{"compound": "EuV2O6(IO3)", "space_group": "Pbcm, #57", "system": "europium-151 Mössbauer spectra", "method": "r2SCAN", "δ(Eu) relative to EuF3 [mm/s]": 0.7}
{"compound": "Pt5CdAs", "space_group": "P4/mmm, #123", "method": "r2SCAN", "N(E_F) [per eV per atom]": 0.41}
{"compound": "MnTiN2", "space_group": "I4_1/amd, #141", "method": "r2SCAN", "Mn 3d PDOS at E_F (states/eV/Mn atom)": 0.39, "Ti 3d PDOS at E_F (states/eV/Ti atom)": 0.48, "N 2p PDOS at E_F (states/eV/N atom)": 0.13}
{"compound": "Ir2ZnIn2", "space_group": "C2/c, #15", "method": "r2SCAN", "σ_abs/V for a small spherical nanoparticle in water at λ = 400–700 nm [μm²/μm³]": 16, "σ_abs/V for a small spherical nanoparticle in water at λ = 700–1350 nm [μm²/μm³]": 5.4}
{"compound": "ZnSnVF6", "space_group": "P-31c, #163", "method": "r2SCAN+U", "bulk elastic modulus [GPa]": 74}
{"compound": "Cu2InF8", "space_group": "C2/m, #12", "method": "r2SCAN", "cell volume per atom [A^3/atom]": 12}
{"compound": "SrNi2Ga9", "space_group": "P6/mmm, #191", "method": "r2SCAN", "shortest Ni–Ga distance [Å]": 2.27, "shortest Sr–Ga distance [Å]": 3.45}
{"compound": "Ba2ScZn3Sn4", "space_group": "P-4m2, #115", "method": "r2SCAN", "σ_abs/V for a small spherical nanoparticle in water at λ = 400–700 nm [μm²/μm³]": 14, "σ_abs/V for a small spherical nanoparticle in water at λ = 700–1350 nm [μm²/μm³]": 6.3}
{"compound": "Ca2SnO4", "space_group": "Pbam, #55", "method": "r2SCAN", "bulk elastic modulus [GPa]": 132, "lab value": "bulk modulus 125 GPa (orthorhombic Pb2PtO4-type, 300 K, high-pressure synchrotron powder XRD)"}
{"compound": "Rb3Na2CeF9", "space_group": "P-3m1", "method": "HSE06", "theoretical electronic band gap [eV]": 3.3}
{"compound": "SrYPd4", "space_group": "F-43m, #216", "method": "r2SCAN", "cell volume per atom [A^3/atom]": 19}
{"compound": "Ni2FePaO6", "space_group": "R3", "method": "r2SCAN+U", "electron density-of-states effective mass [m_e]": 21, "effective density of states in the conduction band at 300 K [cm⁻³]": 2.4e+21, "energy of the next same-spin conduction band above the lowest conduction band [eV]": 0.00, "exchange splitting between the conduction band minima of the two spin channels [eV]": 0.54, "hole effective mass m_h* [m_e]": 1.9, "hole DOS mass m_dh [m_e]": 2.6}
{"compound": "Cr2PdPt9", "space_group": "P4/mmm, #123", "method": "r2SCAN", "cell volume per atom [A^3/atom]": 15}
{"compound": "Hf2NbN3", "space_group": "C2/m, #12", "method": "r2SCAN", "bulk resistivity times mean free path along the axis where the product is largest [×10⁻¹⁶ Ω m²]": 12.7}
{"compound": "InSbO3", "space_group": "R3m, #160", "method": "r2SCAN shifted to the HSE06 gap", "photon energy at which the direct absorption coefficient reaches 1 μm⁻¹ [eV]": 4.96, "theoretical absorption edge offset above E_g [eV]": 0.77, "photon energy at which the direct absorption coefficient reaches 10 μm⁻¹ [eV]": 5.05, "absorption coefficient at 589 nm from direct transitions [per μm]": 0.00, "ideal PCE at 0.5 μm absorber thickness (direct transitions only) [%]": 0.0}
{"compound": "Rb5I4Br", "space_group": "I4/mmm, #139", "method": "r2SCAN+rVV10", "theoretical smallest direct gap including spin–orbit coupling (SOC) [eV]": 4.05}
{"compound": "LiCa2NpN4", "space_group": "I4/mmm", "method": "r2SCAN shifted to the HSE06 gap", "long-wavelength refractive index": 2.91, "electronic dielectric constant": 8.47, "optical constant n at 589 nm": 3.11, "static electronic birefringence": 0.451, "Δn at 589 nm": 0.467, "photon energy at which the direct absorption coefficient reaches 1 μm⁻¹ [eV]": 1.56}
{"compound": "Li3PdNp2S6", "space_group": "C2/m", "method": "r2SCAN shifted to the HSE06 gap", "theoretical absorption edge offset above E_g [eV]": 0.07, "photon energy at which the direct absorption coefficient reaches 10 μm⁻¹ [eV]": 1.52, "absorption coefficient at 589 nm from direct transitions [per μm]": 24, "ideal PCE at 0.5 μm absorber thickness (direct transitions only) [%]": 30.8}
{"compound": "Bi6ZrO8(PO4)2", "space_group": "C2, #5", "method": "r2SCAN", "cell volume per atom [A^3/atom]": 14}
{"compound": "Y4InSnN2", "space_group": "P-6m2, #187", "method": "r2SCAN", "⟨V_Bader⟩(Y) [Å³]": 15.8, "⟨V_Bader⟩(In) [Å³]": 36.3, "⟨V_Bader⟩(Sn) [Å³]": 35.1, "⟨V_Bader⟩(N) [Å³]": 16.7}
{"compound": "Mg6Ag5Sn", "space_group": "Immm, #71", "method": "r2SCAN", "real dielectric function ε_1(633 nm)": -24, "imaginary dielectric function ε_2(633 nm)": 22}
{"compound": "Y6PtBi2", "space_group": "P-62m, #189", "method": "r2SCAN+rVV10", "shortest Y–Pt distance [Å]": 2.89, "shortest Y–Bi distance [Å]": 3.26}
{"compound": "CaCo4(TeO3)4Cl2", "space_group": "C2/c, #15", "method": "HSE06", "theoretical E_g (direct) [eV]": 4.08, "theoretical band gap with SOC [eV]": 3.95}
{"compound": "LaIrSiN", "space_group": "P4/nmm, #129", "method": "r2SCAN", "σ_abs/V for a small spherical nanoparticle in water at λ = 400–700 nm [μm²/μm³]": 10, "σ_abs/V for a small spherical nanoparticle in water at λ = 700–1350 nm [μm²/μm³]": 8.5}
{"compound": "MoO3", "space_group": "P63/m", "method": "r2SCAN", "V_zz(Mo) [×10²¹ V/m²]": 5.34, "(V_xx − V_yy)/V_zz at the Mo site": 0.94, "Mo quadrupolar coupling constant C_Q (absolute value) [MHz]": 2.84, "position of the highest-frequency peak in the molybdenum NQR spectrum [MHz]": 0.759}
{"compound": "Ba3Rh2O7", "space_group": "I4/mmm, #139", "method": "r2SCAN", "plasma frequency [eV]": 2.91, "RMS Fermi velocity [×10⁵ m/s]": 3.10, "bulk resistivity × electron mean free path [×10⁻¹⁶ Ω m²]": 20.0, "minimum unscreened plasma frequency [eV]": 0.12, "maximum plasma energy ħω_p [eV]": 3.57, "ρλ along the most favorable axis [×10⁻¹⁶ Ω m²]": 13.3}
{"compound": "ScSn", "space_group": "I4_1/amd, #141", "method": "r2SCAN", "scandium 3d occupation number per atom": 1.9, "Sc 3d-band center vs. E_F (occupied states) [eV]": -1.60, "tin 5s occupation number per atom": 1.5, "Sn 5s-band center vs. E_F (occupied states) [eV]": -7.43, "tin 5p occupation number per atom": 3.0, "Sn 5p-band center vs. E_F (occupied states) [eV]": -2.56}
{"compound": "Eu2Sc2Ge2O", "space_group": "I4/mmm, #139", "method": "r2SCAN", "Sc quadrupolar coupling constant C_Q (absolute value) [MHz]": 12.2, "position of the highest-frequency peak in the scandium NQR spectrum [MHz]": 2.61, "V_zz(Ge) [×10²¹ V/m²]": -0.89, "(V_xx − V_yy)/V_zz at the Ge site": 0.00, "Ge quadrupolar coupling constant C_Q (absolute value) [MHz]": 4.20, "position of the highest-frequency peak in the germanium NQR spectrum [MHz]": 0.699}
{"compound": "Tutton salt Tl2Ni(SeO4)2·6H2O", "method": "r2SCAN+U", "magnetic moment per atom [Bohr magnetons per atom]": 0.1}
{"compound": "RbNaCu2I4", "space_group": "I222, #23", "method": "r2SCAN with spin–orbit coupling", "spin-splitting energy ΔE (VB) [meV]": 23, "k-linear spin-splitting coefficient of the valence band [eV Å]": 0.17, "spin-orbit-induced spin splitting in the conduction band [meV]": 0.00}
{"compound": "PdSiSb", "space_group": "P2_1/c, #14", "system": "antimony-121 Mössbauer spectra", "method": "r2SCAN", "δ(Sb) relative to InSb [mm/s]": -0.62, "e²qQ for Sb [mm/s]": -4.25, "V_zz(Sb) [×10²¹ V/m²]": 9.69, "(V_xx − V_yy)/V_zz at the Sb site": 0.53}
{"compound": "Sc2AuZn2", "space_group": "I4mm, #107", "method": "r2SCAN", "bulk elastic modulus [GPa]": 96}